Computed values

- AgO (P4/mmm): PBE average volume per atom 13 Å3/atom [lab value: AgO (C2/c): volume = 13.33 Å³/atom (diffraction)]
- Cs3YBr6 (P2_1/c, #14): r²SCAN+rVV10 calculated band gap 4.9 eV